First-principles data

According to rigid-ion Morse (force field), BaSr$_2$Ge$_3$O$_9$ (#123) (+4.5% biaxial strain in the (110) plane) has a V/N of 12 Å³/atom. According to optB88-vdW, TiAsCl (#156) (remark: without LO-TO splitting) has a highest optical phonon frequency at Γ of 315 cm^-1. According to MACE-MPA-0 (machine-learned potential), SrGeO$_3$ (strontium metagermanate) (#155) (remark: without LO-TO splitting) has a highest optical phonon frequency at Γ of 715 cm^-1. According to LDA, a free-standing 2D crystal of MoTe$_2$ (molybdenum(IV) telluride) (+0.5% biaxial strain in its plane) has an electron band mass of 0.53 mₑ. At the MS2 level, SrSb$_2$O$_6$ (strontium metaantimonate) (#162) (on the lattice of SrBi2O6) shows an electron band mass of 0.38 mₑ. According to PBEsol, NiZnTe$_2$ (#160) has a ΔH$_f$ of -0.1 eV atom⁻¹. According to PBEsol, Sn$_6$PbSi$_3$ (#8) (remark: doubtful) has a density of states within about 0.2 eV of the Fermi energy of 0.043 states/eV per atom. At the r2SCAN level, WSiC$_2$ (#156) (P3m1 order with 25% unlike pairs) shows a density of states within about 0.4 eV of the Fermi energy of 0.341 states/eV per atom and a relative energy E$_{rel}$ (reference: P63mc ordering) of -104.8 meV per atom. At the GFN1-xTB (tight binding) level, diamond-cubic Ge (Fd-3m) shows a Vickers hardness (empirical model) of 5.034 GPa, an aggregate compressional wave velocity V$_P$ of 4.799 km s⁻¹, a polycrystalline transverse sound velocity of 2.596 km s⁻¹ and a Debye temperature from elastic wave velocities of 297.5 K. Experimentally, it has a Vickers hardness of 780 kgf/mm² (diamond), a longitudinal speed of sound of 5400 m/s, or 5.4 km/s, a transverse speed of sound of 3.18 km/s (298 K, quasi-isotropic) and a Debye temperature of 378 K (diamond, 0 K). According to r2SCAN+rVV10, CoNi$_3$O$_4$ (#65) (+3% uniaxial strain along [001], other dimensions held) has a highest spin magnetic moment among all atomic sites of 2.586 μB. According to WC, Ta3VS10 (Amm2) (remark: doubtful) has a harmonic mean of the directional hole effective masses of 0.749 mₑ. At the r2SCAN level, ScSb$_3$Se$_3$Te$_3$ (#8) (at 3 GPa) shows a calculated bandgap of 0.3 eV. At the PBE level, Pb2ScTaS6 (C2/m) (+1% uniaxial strain along [100], other dimensions held) (remark: doubtful) shows an electron band mass of 0.45 mₑ. At the MACE-MPA-0 (machine-learned potential) level, Eu$_3$CoO$_4$ (#221) shows a V/N of 15 Å³/atom. At the PBEsol level, ordered NiGe$_{0.25}$Si$_{0.75}$ (#6) shows a ΔH$_f$ of -0.5 eV atom⁻¹. According to HSE06@PBE, a free-standing 2D crystal of As$_2$Te$_3$ (arsenic(III) telluride) (+1.2% biaxial strain in its plane) has an electron affinity χ of 4.2 eV. According to PBEsol, ZrSiO4 (F-43m) (-1% biaxial strain in the (110) plane) (remark: without LO-TO splitting) has a highest optical phonon frequency at Γ of 1056 cm^-1. When unstrained ZrSiO4 (zircon, tetragonal, I41/amd) is measured, the highest zone-centre phonon is 1008 cm⁻¹ (Raman spectroscopy). According to PET-OMat-S (machine-learned potential), GeSi$_5$ (#156) has a V/N of 21 Å³/atom. At the PBEsol level, Fe$_4$Ni (#12) (remark: doubtful: it includes the strain energy of another functional's geometry) shows a ΔH$_f$ of 0.1 eV atom⁻¹. At the PBE level, MnAs$_2$FeO$_6$ (#160) shows a net spin moment of 0.1 μB per atom. At the r2SCAN level, HfTaC$_2$ (#123) shows a V/N of 12 Å³/atom. At the LDA level, Pb2NbTiO6 (P4/mmm) shows a density of states within about 0.2 eV of the Fermi energy of 0.248 states/eV per atom and a highest spin magnetic moment among all atomic sites of 0.002 μB. According to MACE-MPA-0 (machine-learned potential), InGaSeTe (#99) has a ΔH$_f$ of -0.1 eV atom⁻¹. At the revPBE level, Cu$_2$HfVO$_4$ (#123) (at 16 GPa) shows a net spin moment of 0.3 μB per atom. At the MACE-MPA-0 (machine-learned potential) level, ordered Hf$_{0.75}$Ti$_{0.25}$C (#65) shows a compression modulus of 267 GPa. At the r2SCAN level, LaCuOSe (lanthanum copper oxyselenide) (#129) (on the lattice of LaCuOTe) shows a calculated bandgap of 1.4 eV. Experimentally, unstrained LaCuOSe (P4/nmm) has a band gap of 2.8 eV (powder, diffuse reflectance absorption edge). At the PBE level, LaSc$_2$BiO$_6$ (#155) shows a harmonic mean of the directional hole effective masses of 3.734 mₑ. At the GFN1-xTB (tight binding) level, Ga$_2$Al$_3$PAs$_4$ (#119) shows a V/N of 22 Å³/atom. At the PBEsol level, ordered Cd$_{0.5}$Zn$_{0.5}$S (#160) (-0.5% biaxial strain in the (10-10) plane) (remark: without LO-TO splitting) shows a highest optical phonon frequency at Γ of 327 cm^-1. According to PBE+D3(BJ), PbGeBi2 (R3m) (remark: doubtful: it relaxed to a cell whose proportions differ from the given one's by over 8%) has a ΔH$_f$ of 0.2 eV atom⁻¹. At the r2SCAN level, CaAl2ZrO6 (R32) shows an electron band mass of 1.40 mₑ. According to r2SCAN, Dion–Jacobson layered perovskite CsLaNb$_2$O$_7$ (+2% uniaxial strain along [100], other dimensions held) has a calculated bandgap of 2.0 eV.